Compound, Space group, System, Theory, Remark, Result, lab value
Ag₄Mn₃O₈, R32, -, r2SCAN+U, -, magnetic moment 0.60 μB/atom, -
kesterite Ag₂ZnSiSe₄, -, "V_Se[0], at the Se-rich extreme", r2SCAN, -, formation energy E_f 2.32 eV, -
BaCu₁₀P₄, C2/m, Nᵢ, PBEsol, -, N binding energy (one added atom) -1.24 eV; partial atomic volume of a single added N atom 12.5 Å³; change in total magnetic moment of the cell on adding one N atom 0.00 μB, -
La₃PtI₃, I4₁32, (100) face, r2SCAN+rVV10, -, electron work function 2.96 eV, -
InSbSe, C2/m, -, r2SCAN+rVV10, -, cell volume per atom 28.4 A^3/atom, -
NiIr₂, Immm, -, r2SCAN, -, calculated density 18.82 g cm⁻³; energy relative to competing phases 7 meV atom⁻¹; cohesive energy per atom 6.28 eV atom⁻¹; Fermi-level density of states 1.02 per eV per atom, -
Cu₇₂TlSi₂₃, P6̄m2, nonmagnetic calculation, r2SCAN, -, cell volume per atom 11.8 A^3/atom, -
CsCl-type CaCd, -, -, r2SCAN+rVV10, -, heat of formation -0.36 eV atom⁻¹, -
Sr₅Ca₃Si₄, Pm, -, r2SCAN, -, heat of formation -0.52 eV atom⁻¹, -
Zr₆CoAs₂, P6̄2m, -, r2SCAN, -, bulk modulus 131 GPa, -
In₆IrO₁₂, R3̄, -, r2SCAN, -, calculated density 7.66 g cm⁻³; energy relative to competing phases 22 meV atom⁻¹; cohesive energy per atom 4.52 eV atom⁻¹, -
KH₂PO₄, P1̄, -, HSE06, -, computed electronic band gap 7.26 eV, "KH2PO4 (tetragonal paraelectric, I-42d): band gap = 7.6 eV"
Pd₂₃HgSb₁₂Te₁₂, R3, -, r2SCAN, -, shear modulus of elasticity 26 GPa; modulus of elasticity 72 GPa, -
Lu2Ir3Si, R-3m, -, r2SCAN, -, calculated density 15.78 g cm⁻³; energy relative to competing phases -16 meV atom⁻¹; cohesive energy per atom 6.84 eV atom⁻¹; Fermi-level density of states 0.55 per eV per atom, -
Bi3O2Se3, I4/mmm, O vacancy, the study of a defect in DD-RSH-CAM (with r2SCAN+rVV10's lattice and size correction), -, DD-RSH-CAM energy separation between the deepest oxygen vacancy level and the closer band edge 0.02 eV; DD-RSH-CAM donor ionization energy 0.02 eV, -
SrAg₂Ga, Pnma, (100) face, r2SCAN, -, surface formation energy 0.81 J m⁻², -
Hf₃TiC₄, R3̄m, -, r2SCAN, -, bulk modulus 246 GPa, -
Ba₂GeSe₄, Ama2, -, r2SCAN+rVV10, -, lowest energy change on exchanging the positions of two dissimilar atoms 2.91 eV, -
In2SiI8, C2/m, -, HSE06, -, computed electronic band gap 1.88 eV, -
In₂Ti₂O₇, C2/m, (110) face, band alignment in G0W0 (on r2SCAN's bands), about 0.6 eV more on a face of like energy, G0W0 driving force for photocatalytic hydrogen evolution at pH 7 0.47 eV; G₀W₀ minimum band-edge margin for overall water splitting at neutral pH on the lowest-energy surface 0.47 eV, -
La₃InO₆, Cmc2₁, (110) face, band alignment in G0W0 (on r2SCAN's bands), -, "G0W0 driving force for photocatalytic hydrogen evolution at pH 7 2.44 eV; E(O2/H2O) − E_VBM (G0W0, pH 7) 1.02 eV; G₀W₀ minimum band-edge margin for overall water splitting at neutral pH on the lowest-energy surface 1.02 eV", -
Rb₃BP₂, C2/c, (001) face, r2SCAN+rVV10, -, surface formation energy 0.34 J m⁻², -
Mo₂AlC MAX phase, -, -, PBEsol, -, magnetic moment 0.00 μB/atom, -
MgHg3Te4, P-43m, Mg vacancy, the study of a defect in DD-RSH-CAM (in r2SCAN+rVV10's lattice), -, DD-RSH-CAM donor ionization energy 0.70 eV; DD-RSH-CAM acceptor transition level of the defect relative to the valence band maximum 0.45 eV; DD-RSH-CAM depth of the defect's deepest level from the nearer band edge 0.45 eV, -
NaBa₄Al₂B₈O₁₈Cl₃, P4₂nm, -, r2SCAN, -, magnetic moment 0.00 μB/atom, -
FeCo₅, Cmmm, face: (1 9 1), r2SCAN, -, weighted surface energy of the Wulff shape 2.60 J m⁻²; Wulff area ratio A_{hkl}/A_total for the dominant form 38 %; flatness of the equilibrium crystal shape 1.01; elongation ratio of the Wulff shape 1.03; sphericity of the equilibrium crystal shape 0.96; energy of formation for a particle 5 nanometres in size 0.210 eV atom⁻¹, -
Na₂Zn₂S₃, P2₁/c, -, HSE06, -, magnetic moment 0.00 μB/atom, -
MgScAlO₄, R3m, "(112̄0) face, atoms: as cut", r2SCAN+rVV10, -, IE (semilocal DFT) 5.33 eV; semilocal EA 0.25 eV, -
LuBiO₃, R3c, -, r2SCAN, -, bulk modulus 59 GPa, -
NbCuAl, Amm2, -, r2SCAN, -, magnetic moment 0.00 μB/atom, -
TlV₂SbO₈, Pnma, (101) face, "HSE06, as a correction to r2SCAN", -, EA (HSE06) 3.61 eV; E_vac − E_VBM (HSE06) 7.97 eV, -
Hg₂ZnTe₃, Cc, Siᵢ, r2SCAN+rVV10, -, partial atomic volume of a single added Si atom 18.2 Å³; change in total magnetic moment of the cell on adding one Si atom 0.00 μB, -